Q: What does DFT (LDA) give for ScInAl2O6 (P-3m1)?
A: The volume is 10.4 Å³/atom.

Q: What does DFT (PBEsol) give for Ni3SrO4 (P4/mmm)?
A: The calculated band gap is 0.00 eV.

Task: estimate the DFT (LDA) result for Al6Ag6WMoTi2 (Fmmm).
Answer: density of states within about 0.4 eV of the Fermi level 0.706 states/eV per atom

Task: estimate the TM result for Al6Te2Se3S (P3m1).
Answer: hole mass (harmonic mean over directions) 0.341 m_e

Task: estimate the DFT (PBEsol) result for FeNi7B4 (Cmm2) (+3% shear strain between [001] and [010]).
Answer: mean distance to the nearest neighbour 2.101 Å, shortest distance from Ni to its first shell of neighbours 2.091 Å and longest distance from Ni to its first shell of neighbours 2.700 Å

Task: estimate the DFT (PBEsol) result for IrNb (Pnma).
Answer: energy of formation -0.46 eV/atom

Task: estimate the hybrid DFT (HSE06) result for NiPd2 (P-3m1) (remark: doubtful: it includes the strain energy of another functional's geometry).
Answer: energy of formation -0.27 eV/atom

Task: estimate the DFT (PBEsol) result for NbTa5C2As2 (Amm2) (remark: doubtful).
Answer: density of states within about 0.2 eV of the Fermi level 0.484 states/eV per atom

Task: estimate the GAM result for PdNi5Te6Se2 (R3m) (+2% biaxial strain in the (0001) plane, other dimensions held).
Answer: density of states within about 0.4 eV of the Fermi level 0.667 states/eV per atom

Task: estimate the hybrid DFT (HSE06) result for Ni3Sn (I4/mmm).
Answer: calculated band gap 0.00 eV
As measured, Ni3Sn (P63/mmc) has a band gap of 0 eV (metallic, no gap).

Q: What does PBEsol+D3 give for TeSbCl (P3m1) (remark: doubtful: it relaxed to a cell whose proportions differ from the given one's by over 8%)?
A: The elastic constant C33 is 41.02 GPa, the elastic constant C44 is 23.76 GPa and the Poisson's ratio (Hill average) is 0.273.

Q: What does DFT (r2SCAN) give for GaCo3Fe2 (P-3m1) (+3% biaxial strain in (0001), no Poisson relaxation)?
A: The calculated band gap is 0.00 eV.

Q: What does DFT (PBEsol) give for Co2BaSi2 (I4/mmm)?
A: The density of states within about 0.2 eV of the Fermi level is 0.378 states/eV per atom.

Q: What does DFT (PBEsol) give for AlNi4W (F-43m)?
A: The density of states within about 0.2 eV of the Fermi level is 1.067 states/eV per atom, the spin polarisation near the Fermi level is -1.10 %, the shear modulus (Hill average) is 96.72 GPa, the Young's modulus (Hill average) is 255.7 GPa, the elastic constant C11 is 336.4 GPa and the elastic constant C12 is 190.6 GPa.

Q: What does PBEsol+D3(BJ) give for Al2Ca2Te5 (P-3m1)?
A: The volume is 30.6 Å³/atom.

Task: estimate the DFT (PBEsol) result for TaIr2Al5 (I4/mmm) (on the lattice of TaCo2Al5).
Answer: elastic constant C33 352.0 GPa, elastic constant C44 150.7 GPa, Poisson's ratio (Hill average) 0.265, longitudinal speed of sound in a polycrystal 6.361 km/s, transverse speed of sound in a polycrystal 3.597 km/s and elastic Debye temperature 500.7 K

Q: What does DFT (PBEsol) give for Nb2TiSi2 (P4/mbm) (ε_biax = -0.75% in the (001) plane)?
A: The volume is 15.1 Å³/atom.

Task: estimate the HISS result for InMnNb (P6_3/mmc).
Answer: net moment 0.86 μB/atom

Q: What does DFT (PBEsol) give for LuPrSe3 (Cmcm)?
A: The largest spin moment on one atom is 1.937 μB.

Task: estimate the SCAN result for BaRhIrSi2 (I-4m2) (remark: doubtful: it includes the strain energy of another functional's geometry).
Answer: energy of formation -0.93 eV/atom

Q: What does r2SCAN+D3(BJ) give for C8H12 (C2/c) (at 6 GPa)?
A: The lowest optical phonon at the zone centre (negative if imaginary) is 111.2 cm⁻¹.

Task: estimate the SG4 result for Sn2PtSrGe (I4mm).
Answer: volume 23.6 Å³/atom

Task: estimate the DFT (PBEsol) result for RuHfSi (P-62m).
Answer: volume 15.3 Å³/atom

Task: estimate the rVV10 result for C6H2I2N2O (P2_12_12_1).
Answer: volume 15.6 Å³/atom